At the DFT (r2SCAN) level, BaZrF₆ (barium fluorozirconate) (Fm-3m) (-2.25% equibiaxial strain in (110), other strain components zero) shows a median optical transition energy of 12.77 eV, an elastic strain energy of 9.816 meV/atom and an average in-plane stress (σxx + σyy)/2 (tensile > 0) of -2.551 GPa.

According to DFT (PBEsol), TiCuFeAl (F-43m) (remark: without LO-TO splitting) has a maximum zone-center phonon frequency (no LO-TO splitting) of 325 1/cm.

At the DFT (r2SCAN) level, CrCu₃ (Pmmn) ((001)-plane biaxial strain: +2%) shows a calculated band gap of 0.00 eV.

According to PBEsol+DMFT, NbS (P-6m2) (+2.25% biaxial strain in the (0001) plane, other dimensions held) has a calculated band gap of 0.00 eV.

At the DFT-LDA level, MgTe (F-43m) (-1.5% uniaxial strain along [111]) shows a median optical transition energy of 4.846 eV, an elastic strain energy of 1.033 meV/atom and a σ_uniaxial (tensile > 0) of -0.661 GPa.

According to DFT (PBEsol), Sc₄CoCu₃ (Pmm2) has a ΔEf of -0.25 eV/atom.

According to DFT (r2SCAN), Ag3LaGa2O6 (C2/m) (+2% uniaxial strain along [100]) has an electron effective mass of 0.40 m_0.

According to hybrid DFT (HSE06), SrCu₂O₂ (I4₁/amd) (+2% equibiaxial strain in (100), other strain components zero) has an electron effective mass of 1.14 m_0.

According to DFT (r2SCAN), CrRhPd₆ (P4/mmm) ((110)-plane biaxial strain: -2%) (remark: doubtful) has a calculated band gap of 0.00 eV.

According to MACE-MPA-0 (machine-learned potential), Nb₁₀Mo (C2/m) has a cell volume per atom of 17.9 A^3/atom.

At the BEEF-vdW level, UNiSb2 (P4/nmm) (remark: not the ground state) shows a net spin moment of 0.51 Bohr magnetons per atom.

At the DFT (r2SCAN) level, Cu₉InSn₂ (P-6m2) (using the Ag₉InSn₂ cell parameters) shows an electronic density of states near the Fermi level (within about 0.4 eV) of 0.337 states/eV per atom.

At the HSE12s level, Yb₄SiSe₃ (P2/c) (remark: doubtful) shows an electronic density of states near the Fermi level (within about 0.4 eV) of 0.434 states/eV per atom.

At the PBEsol+DMFT level, Pd₇Pb (Fm-3m) shows a calculated band gap of 0.00 eV.

According to DFT (r2SCAN), K₂ZrTaO₆ (Fm-3m) has a Voigt-Reuss-Hill Poisson ratio ν_VRH of 0.259, a polycrystalline P-wave velocity of 7.445 km s⁻¹, a transverse wave speed cT in a polycrystalline solid of 4.246 km s⁻¹ and a Debye temperature (elastic) of 587.9 K.

At the MS-PBEl level, V₂CO (P6₃/mmc) shows a ΔEf of -1.14 eV/atom.

At the hybrid DFT (HSE06) level, BaCaCuZn₄Ge₃ (P-4m2) ((001)-plane biaxial strain: +1.5%) shows a calculated band gap of 0.00 eV.

According to PET-MAD-S 1.6 (machine-learned potential), La₃Au₃AsP₂H₃ (R3) has a ΔEf of -0.89 eV/atom.

According to DFT (r2SCAN), Ni₈B₃C (P422) has a cell volume per atom of 8.5 A^3/atom.

At the r2SCAN+rVV10 level, Co₂Ge (dicobalt germanide) (P-62m) shows an electronic density of states near the Fermi level (within about 0.2 eV) of 0.884 states/eV per atom, a spin polarization near the Fermi level of -72.12 % and a largest on-site spin moment of 1.380 μB.

At the GW (G0W0 from LDA) level, ReO3-type scandium trifluoride (uniaxially strained by -2% along [110]) shows a calculated direct band gap of 11.65 eV.

At the MACE-MPA-0 (machine-learned potential) level, MgPt₈ (I4/mmm) shows a cell volume per atom of 15.5 A^3/atom.

At the PBEsol+SOC level, NpSn3 (P4/mmm) (+0.5% biaxial strain in the (100) plane) shows an electronic density of states near the Fermi level (within about 0.4 eV) of 1.458 states/eV per atom, a largest on-site spin moment of 3.223 μB and a maximum on-site orbital magnetic moment (absolute value) of 2.913 μB. In experiments on unstrained NpSn3 (AuCu3 type, Pm-3m), the ordered moment is 0.3 μB (for Np, Mössbauer resonance).

At the DFT (r2SCAN) level, Ir₂InB (Cmcm) (uniaxially strained by -1% along [010]) shows a calculated band gap of 0.00 eV.

According to DFT (PBEsol), V₂Se₃ (R-3c) (remark: not the ground state; doubtful) has an electronic density of states near the Fermi level (within about 0.2 eV) of 0.772 states/eV per atom.

According to optPBE-vdW, CdMg₂ZnS₄ (P3m1) has an electron effective mass of 0.22 m_0.

According to HSE06+D3, CO₂ (carbon dioxide) (Pbcn) (remark: doubtful: two programs disagree under rVV10) has a cell volume per atom of 15.5 A^3/atom. Experiment gives CO2 (Pa-3) a volume of 14.82 Å³/atom (150 K, diffraction).

According to DFT (PBEsol), Mg2Zn5S7 (R3m) has an electron effective mass of 0.19 m_0.

At the BEEF-vdW level, NiAu₈ (I4/mmm) shows an electronic density of states near the Fermi level (within about 0.2 eV) of 0.381 states/eV per atom.

At the HSEsol level, MoS₂ (molybdenum(IV) sulfide) (Pa-3) (under 2 GPa) shows a net spin moment of 0.67 Bohr magnetons per atom.

At the DFT (PBEsol) level, Ag₇AuAl₂Sb (Cm) shows a cell volume per atom of 17.1 A^3/atom.

At the hybrid DFT (HSE06) level, wurtz-kesterite CZSiS ((001)-plane biaxial strain: -3%) shows a lattice constant a of 5.958 Å, a lattice constant b of 6.215 Å, a lattice constant c of 9.708 Å, a calculated density of 4.076 g/cm³, an average nearest-neighbour interatomic distance of 2.184 Å and a shortest S–neighbor distance in the first coordination shell of 2.118 Å. Experimentally, Cu2ZnSiS4 (Pc) has a = 6.134 Å (synchrotron powder X-ray diffraction, on the paper's own axes). Experimentally, unstrained Cu2ZnSiS4 (β, orthorhombic) has a density of 3.981 g/cm³ (180 K, X-ray density).